Calculations on Pd2CuSn in Fm-3m with r²SCAN yield a volume of 15.4 Å³/atom.
With r2SCAN+rVV10, we obtain for monoclinic Pb3(PO4)2 in Cm, #8 a calculated density of 7.75 g/cm3 and an atomisation energy per atom of 5.12 eV/atom. In experiments on Pb3(PO4)2 (C2/c), the density is 7.45 g/cm³.
With r²SCAN, we obtain for rhombohedral InNbO3 in R3m, #160 a calculated density of 6.19 g/cm3, a formation energy with respect to competing phases of 180 meV per atom and an atomisation energy per atom of 5.64 eV/atom.
With a learned potential, which relaxed it where DFT didn't, we obtain for BaPbFeO3Br in P4/nmm an equilibrium volume predicted by a machine-learned interatomic potential of 17.29 Å³/atom, a formation energy (MLIP relaxation, no DFT) of -1.915 eV/atom and an energy above hull after MLIP-only relaxation of 68 meV per atom.
Calculations on Hf3TeS5 in P3m1 with r²SCAN yield a calculated density of 6.10 g/cm3, a formation energy with respect to competing phases of 24 meV per atom, an atomisation energy per atom of 5.66 eV/atom and a D(EF) of 0.16 per eV per atom.
Calculations on triclinic ordered CI2.5Cl4.5 in P1, #1 with r2SCAN+D4 yield a magnetization M of 0.00 Bohr magnetons per atom.
With PBE, we obtain for monoclinic LaTaO3(TeO3) in P2_1/m, #11 a volume of 18.5 Å³/atom.
With r²SCAN, we obtain for NiIrZnGa in R3m a calculated density of 12.49 g/cm3, an atomisation energy per atom of 4.37 eV/atom and a D(EF) of 0.40 per eV per atom.
Calculations on orthorhombic Mn4O2I3Br in Amm2, #38 with r²SCAN yield a volume of 25.3 Å³/atom.
With r²SCAN, we obtain for tetragonal Mn2Pt2SbTe in P-4m2, #115 a calculated density of 10.12 g/cm3, a formation energy with respect to competing phases of 87 meV per atom, an atomisation energy per atom of 4.32 eV/atom and a D(EF) of 0.18 per eV per atom.
With HSE06, we obtain for rhombohedral Li8ON2 in R-3m, #166 a formation energy per atom of -0.77 eV/atom.
With r²SCAN, we obtain for monoclinic Mn2CoGe2 in C2/m, #12 a largest local moment of 3.58 μB, a μ0M of 1.21 T, a Fermi-level spin polarization magnitude of 36 % and a ferromagnetic stabilization energy relative to the lowest competing magnetic order of 16.1 meV per magnetic atom.
With r2SCAN+rVV10, we obtain for triclinic ordered CoI0.75Br2.25 in P1, #1 a volume of 29.6 Å³/atom.
Calculations on PbLuCuS3 in Cmcm (gap: HSE06, wavelength: 589, thickness: 500) with r2SCAN+rVV10 with independent particles and HSE06's gap, at 589 nm yield a sub-direct-gap refractive index n(589 nm) of 3.16 and a double refraction at 589 nm (if that is longer than the direct-gap wavelength) of 0.110.
Calculations on SrGd2TlN in P4/mmm with r²SCAN yield a shear modulus of 52.5 GPa and a Young's modulus of elasticity of 126 GPa.
Calculations on orthorhombic LiNb2Se4 in Pnnm, #58 with r2SCAN+rVV10 yield a volume of 20.2 Å³/atom.
Calculations on triclinic P4S6Br2 in P1, #1 with r2SCAN+rVV10 yield a volume of 28.2 Å³/atom.
With r²SCAN, we obtain for GdMgAg2 in Fm-3m a calculated density of 7.64 g/cm3, an atomisation energy per atom of 3.12 eV/atom and a D(EF) of 0.60 per eV per atom.
Calculations on ZnInSnN3 in Cm with r2SCANh yield a volume of 14.1 Å³/atom.
With r2SCAN+rVV10, we obtain for orthorhombic TiSnF8 in Cmmm, #65 a shear modulus of 48 GPa and a Young's modulus of elasticity of 115 GPa.
Calculations on hexagonal Ba3Al4Ge2 in P-62m, #189 with r²SCAN yield a calculated density of 4.15 g/cm3, an atomisation energy per atom of 3.63 eV/atom and a D(EF) of 0.50 per eV per atom.
Calculations on hexagonal CoNiSn in P6_3/mmc, #194 with r²SCAN yield a calculated density of 9.52 g/cm3, a formation energy with respect to competing phases of 279 meV per atom, an atomisation energy per atom of 4.07 eV/atom and a D(EF) of 0.63 per eV per atom.
With r2SCANh, we obtain for orthorhombic Li4TiO4 in I222, #23 a calculated minimum direct energy gap of 6.32 eV and a calculated density of 2.46 g/cm3.
With r2SCAN+rVV10, we obtain for tetragonal LaCuPt2Se4 in P4_2/mmc, #131 a volume of 21.7 Å³/atom.
Calculations on AlB2-type VB2 with r²SCAN yield a calculated band gap of 0.00 eV. Experimentally, it has a band gap of 0 eV (a metal, no gap).
With r²SCAN, we obtain for tetragonal KAu4In4 in I422, #97 a calculated density of 9.07 g/cm3, an atomisation energy per atom of 2.99 eV/atom and a D(EF) of 0.21 per eV per atom.
With HSE06, we obtain for hexagonal Ra2GdWO6 in P6_3/mmc, #194 a formation energy per atom of -2.78 eV/atom.
Calculations on orthorhombic TlCdCl3 in Pnma, #62 with r2SCAN+rVV10 yield a calculated density of 5.46 g/cm3, a formation energy with respect to competing phases of -30 meV per atom and an atomisation energy per atom of 2.90 eV/atom. In the lab, TlCdCl3 (phase not stated) shows a density of 5.31 g/cm³.
With r2SCAN with independent particles and HSE06's gap, where absorption reaches 1 per μm, we obtain for monoclinic Hg2CdO2 in C2/m, #12 (gap: HSE06, wavelength: 589, thickness: 500) (remark: by direct transitions alone, 0.56 eV above the indirect gap) an absorption onset (α = 1 μm⁻¹) of 2.20 eV.
Calculations on orthorhombic WFeC in Pnma, #62 (spin-unpolarized) with r²SCAN yield a bulk modulus B of 348 GPa.
With r²SCAN, we obtain for CaRh2Zn3 in P6/mmm a volume of 16.9 Å³/atom.
With r²SCAN, we obtain for tetragonal YRu2As2 in I4/mmm, #139 a bulk modulus B of 147 GPa.